1. LaLuO3 (P-3m1): DFT-PBEsol bulk elastic modulus 139 GPa
2. La2CH2 (I-4m2): DFT-PBEsol atomic volume 25.2 A^3/atom
3. trigonal HgCd$_3$S$_2$Te$_2$ (No. 156): Stillinger-Weber (force field) lowest optical phonon frequency at Γ (imaginary shown as negative) 21.36 1/cm
4. tetragonal OsTcO$_6$ (No. 123): PET-OMat-S (machine-learned potential) (remark: without LO-TO splitting) highest Γ-point phonon frequency 810 1/cm
5. orthorhombic MgZn$_2$HgSe$_4$ (No. 25): HSE06@PBE calculated direct band gap 1.529 eV
6. tetragonal Pb$_2$ZrSnO$_6$ (No. 107): vdW-DF-cx formation energy per atom -2.19 eV atom⁻¹
7. rhombohedral ordered Cd$_{0.8}$Hg$_{0.2}$Te (No. 160), biaxially strained by +1.6% in the (0001) plane, cell otherwise fixed: revPBE strain energy 4.175 meV/atom, mean in-plane stress σ$_∥$ (positive = tensile) 1.096 GPa
8. tetragonal La$_2$MnAlO$_6$ (No. 123), 16 GPa: DFT-PBEsol a-axis lattice constant 3.706 Å, c-axis length 7.418 Å, density 7.428 g/cc, mean nearest-neighbour distance 1.999 Å, shortest Mn–neighbor distance in the first coordination shell 1.853 Å, longest Mn bond length in the first coordination shell 1.878 Å
9. monoclinic HfTiPt$_2$S$_8$ (No. 12): DFT-r2SCAN electron effective mass m* 0.44 m₀
10. GeBi2Se2Te2 (I-4m2): PET-MAD-S 1.6 (machine-learned potential) (remark: without LO-TO splitting) highest Γ-point phonon frequency 141 1/cm
11. wurtzite InSb (P63mc), +2% biaxial strain in the (10-10) plane, other dimensions held: PET-MAD-S 1.6 (machine-learned potential) strain energy 8.831 meV/atom, mean in-plane stress σ$_∥$ (positive = tensile) 1.921 GPa
12. cubic rubidium trifluorocadmate (No. 221), +0.75% shear, axes [001] and [110]: DFT-PBEsol strain energy 0.043 meV/atom, shearing stress 0.123 GPa
13. HfPtS4 (P2/m), on the lattice of HfPtSe4: PBE+D3(BJ) mean nearest-neighbour distance 2.469 Å, mean distance between the sulfur site and the 3 closest atoms 2.512 Å
14. tetragonal Mo$_5$B$_2$Si (No. 140), 20 GPa: DFT-PBE calculated energy band gap 0.00 eV [measured: Mo5B2Si (I4/mcm) at ambient pressure: band gap 0 eV (a metal, no gap)]
15. monoclinic NbTi$_3$O$_8$ (No. 10), -1% biaxial strain parallel to (010): DFT-PBEsol atomic volume 10.6 A^3/atom
16. monoclinic Na$_4$FeO$_3$ (No. 9), +2% strain applied along the [001] axis: PET-OMat-S (machine-learned potential) strain energy 1.132 meV/atom, axial stress under uniaxial loading (tensile positive) 1.153 GPa
17. wurtzite AlAs (P63mc): DFT-r2SCAN transverse sound velocity v$_t$ of the polycrystalline aggregate 3.450 km/s, elastic Debye temperature θ$_D$ 402.1 K [measured: AlAs (sphalerite, F-43m): Debye temperature 417 K]
18. δ1-molybdenum mononitride, -1% strain applied along the [1$\bar{1}$00] axis: DFT (LDA) lowest optical phonon frequency at Γ (imaginary shown as negative) 519.6 1/cm
19. PbCdI4 (P3m1): optB88-vdW+U electron effective mass m* 0.51 m₀
20. ScGaN2 (P3m1): GW (G0W0@PBEsol) calculated energy band gap 2.91 eV
21. monoclinic BaAl$_2$RuO$_6$ (No. 11): DFT-PBEsol atomic volume 14.2 A^3/atom
22. trigonal lithium aluminum disulfide (LiAlS$_2$) (No. 156), +1.5% biaxial strain parallel to (0001): DFT-HSE06 calculated direct band gap 2.542 eV
23. rhombohedral NaLiAs$_2$F$_{12}$ (No. 166), 6 GPa: DFT-PBE calculated direct band gap 5.143 eV
24. rhombohedral Co$_2$Pd$_2$Mn (No. 160), +1.2% biaxial strain parallel to (0001): DFT-PBEsol out-of-plane strain ε$_⊥$ for the (0001) orientation -0.849 %